Simulation summary

At the B3PW91 level, Zn$_3$InBiSe$_6$ [R3, no. 146] shows a calculated smallest direct gap of 2.777 eV.

According to hybrid DFT (HSE06), Sc3Rh2Pt [P4/mmm] (remark: doubtful: the k-mesh, or the interpolation on it, may be too coarse) has a near-Fermi-level density of states (DOS, window half-width ≈ 0.2 eV) of 0.317 states/eV per atom.

According to PET-OMAD-S (machine-learned potential), Lu5Sb3S [P63/mcm] has a polycrystalline shear modulus in the Voigt-Reuss-Hill approximation of 36.06 GPa, a polycrystalline Young's modulus (Hill) of 92.34 GPa, an elastic modulus C$_{11}$ of 136.2 GPa, an elastic modulus C$_{12}$ of 53.55 GPa, an elastic modulus C$_{13}$ of 38.50 GPa and an elastic modulus C$_{33}$ of 105.3 GPa.

At the DFT (r2SCAN) level, Sr$_2$NF [Fd$\bar{3}$m, no. 227] shows an enthalpy of formation of -2.10 eV atom⁻¹.

At the r²SCAN+D3(BJ) level, C$_8$H$_{18}$P$_2$O$_4$ [C2/m, no. 12] shows a mass per unit volume of 1.263 g/cm3, an average nearest-neighbor distance of 1.136 Å, a unit cell dimension a of 12.89 Å, a unit cell dimension b of 6.714 Å, a unit-cell edge length c of 7.692 Å and a cell angle beta (conventional cell) of 108.5 deg.

According to DFT (r2SCAN), CdHgZn2S4 [I-42m] (+2% uniaxial strain along [001], other dimensions held) has an E$_{strained}$ − E$_{unstrained}$ of 2.146 meV per atom and a uniaxial stress (+ tensile, − compressive) of 1.739 GPa.

According to DFT-PBEsol, Au$_3$Ni$_4$ [C2/m, no. 12] (opposite spins on successive (010) layers) has a near-Fermi-level density of states (DOS, window half-width ≈ 0.4 eV) of 1.911 states/eV per atom, a largest single-site spin moment (m$_{max}$) of 0.071 μB and a ΔE relative to the ferromagnetic (FM) start of 11.02 meV per Ni atom.

According to DFT-PBEsol, SbSeO [I4/mmm] has a V/N of 18.8 Å³/atom.

According to DFT-PBEsol, Ho$_2$CN$_2$O$_2$ [P$\bar{3}$m1, no. 164] (external pressure of 5 GPa) has a unit cell dimension a of 3.630 Å, a unit-cell edge length c of 8.011 Å, a mass per unit volume of 7.301 g/cm3, an average nearest-neighbor distance of 1.775 Å, a shortest N nearest-neighbour distance of 1.229 Å and a longest N–neighbour distance in the first coordination sphere of 1.229 Å.

At the MS0 level, ScRhInAl$_4$ [P4/mmm, no. 123] shows an enthalpy of formation of -0.63 eV atom⁻¹.

At the MACE-MPA-0 (machine-learned potential) level, MnTiF$_6$ [P$\bar{1}$, no. 2] shows a V/N of 16.2 Å³/atom.

At the DFT (LDA) level, C$_6$H$_6$B$_2$F$_2$O$_4$ [P$\bar{1}$, no. 2] (remark: doubtful) shows a hole effective mass m$_h$* harmonically averaged over directions of 4.113 m_e.

According to DFT (r2SCAN), TiMo$_3$N$_4$ [P2/m, no. 10] ((001) biaxial strain, ε = +4.5%) has a unit cell dimension a of 5.155 Å, a unit cell dimension b of 2.987 Å, a unit-cell edge length c of 5.493 Å, a mass per unit volume of 7.690 g/cm3, an average nearest-neighbor distance of 2.187 Å and a shortest Ti nearest-neighbour distance of 2.170 Å.

According to DD-r²SCANH, Cu$_2$BiSbS$_2$Cl$_4$ [Amm2, no. 38] has an onset energy of strong light absorption (abs. coeff. 10/μm) of 2.293 eV, a reflectance R at λ = 589 nm of 26.98 %, a 589 nm refractive index of 3.131, an optical constant k at λ = 589 nm of 0.297, a 193 nm refractive index of 2.404 and an optical constant k at λ = 193 nm of 2.093.

At the DFT (LDA) level, HfPt$_2$SSe$_5$ [P3m1, no. 156] shows a near-Fermi-level density of states (DOS, window half-width ≈ 0.2 eV) of 0.130 states/eV per atom.

According to r²SCAN+rVV10, SnZnSi2O6 [R3] has a mass per unit volume of 4.438 g/cm3, an average nearest-neighbor distance of 1.825 Å, a unit cell dimension a of 4.747 Å, a unit-cell edge length c of 19.34 Å and a mean distance d$_{avg}$ of the 6 nearest atoms from the Si site of 1.784 Å.

At the BEEF-vdW level, FeMn [Pm$\bar{3}$m, no. 221] shows a near-Fermi-level density of states (DOS, window half-width ≈ 0.2 eV) of 1.193 states/eV per atom, an average electron speed at the Fermi level of 3.059 10⁵ m/s, a spin polarization P close to the Fermi level of 48.80 % and a largest single-site spin moment (m$_{max}$) of 1.700 μB.

According to r²SCAN+D3(BJ), TiPt$_2$S$_3$Se$_3$ [P3m1, no. 156] has a near-Fermi-level density of states (DOS, window half-width ≈ 0.2 eV) of 0.098 states/eV per atom, a polycrystalline shear modulus in the Voigt-Reuss-Hill approximation of 30.27 GPa, a polycrystalline Young's modulus (Hill) of 74.12 GPa, an elastic modulus C$_{11}$ of 165.7 GPa, an elastic modulus C$_{12}$ of 46.81 GPa and an elastic modulus C$_{13}$ of 22.06 GPa.

According to DFT (r2SCAN), PtPdSi$_2$ [P2$_1$/m, no. 11] ((100) biaxial strain, ε = -1%) has a V/N of 14.8 Å³/atom.

According to HSEsol, ZrTi2GeO8 [Cm] (at 2.5 GPa) has a calculated smallest direct gap of 4.484 eV.

According to DFT (r2SCAN), Ir3PtAl4 [R-3m] has a mass per unit volume of 13.33 g/cm3, an average nearest-neighbor distance of 2.589 Å, a unit cell dimension a of 4.262 Å, a unit-cell edge length c of 20.89 Å and a mean first-shell distance at the Ir site of 2.743 Å.

As measured, SrRuO3 (orthorhombic perovskite, Pnma) has a bulk modulus of 192 GPa (powder, 300 K, high-pressure XRD equation of state). According to DFT-PBEsol, SrRuO$_3$ [P2$_1$/m, no. 11] has a compression modulus of 141 GPa.

At the DFT (r2SCAN) level, Sn6GeSi5 [P3m1] (-0.75% biaxial strain in the (11-20) plane) shows a V/N of 27.1 Å³/atom.

When SiC (6H, P63mc) is measured, the hole mass is 1 m_e (p-type, Hall measurements). When unstrained SiC (3C, F-43m) is measured, the smallest direct gap is 6.0 eV (298 K). According to hybrid DFT (HSE06), 6H-SiC (+3.6% shear, axes [11$\bar{2}$0] and [1$\bar{1}$00]) has a calculated smallest direct gap of 4.036 eV, a hole effective mass m$_h$* harmonically averaged over directions of 0.622 m_e, an E$_{strained}$ − E$_{unstrained}$ of 8.561 meV per atom and a shear component of the stress tensor of 7.419 GPa.

According to DFT-PBEsol, BiVO$_4$ [Cmcm, no. 63] has an enthalpy of formation of -2.00 eV atom⁻¹.

At the LC-ωPBE level, La$_3$O$_4$At [P4/mmm, no. 123] shows a calculated energy band gap of 8.96 eV.

According to hybrid DFT (HSE06), Ti$_5$In$_3$ [Cmmm, no. 65] (fixed Ti$_5$Mg$_3$ cell) has a near-Fermi-level density of states (DOS, window half-width ≈ 0.2 eV) of 0.602 states/eV per atom.

According to hybrid DFT (HSE06), In2Se3 [R-3m] (at 2 GPa) (remark: doubtful) has a near-Fermi-level density of states (DOS, window half-width ≈ 0.2 eV) of 0.680 states/eV per atom.

According to hybrid DFT (HSE06), Rb$_3$TaTe$_4$ [I$\bar{4}$3m, no. 217] ((001) biaxial strain, ε = +3.6%) has a calculated smallest direct gap of 2.101 eV, a hole effective mass m$_h$* harmonically averaged over directions of 0.935 m_e, an E$_{strained}$ − E$_{unstrained}$ of 9.104 meV per atom and an average in-plane stress (σ$_{xx}$ + σ$_{yy}$)/2 (tensile > 0) of 0.812 GPa.

According to MACE-MPA-0 (machine-learned potential), MgLa$_2$SiO$_6$ [R$\bar{3}$, no. 148] has a polycrystalline shear modulus in the Voigt-Reuss-Hill approximation of 87.98 GPa, a polycrystalline Young's modulus (Hill) of 225.1 GPa, an elastic modulus C$_{11}$ of 283.3 GPa, an elastic modulus C$_{12}$ of 124.3 GPa, an elastic modulus C$_{13}$ of 96.74 GPa and an elastic modulus C$_{33}$ of 328.1 GPa.

According to DFT (r2SCAN), SnCdS$_2$ [P$\bar{3}$m1, no. 164] has a calculated energy band gap of 0.36 eV.

According to DD-RSH-CAM, Li2CaMgF6 [R3] has a calculated smallest direct gap of 14.14 eV.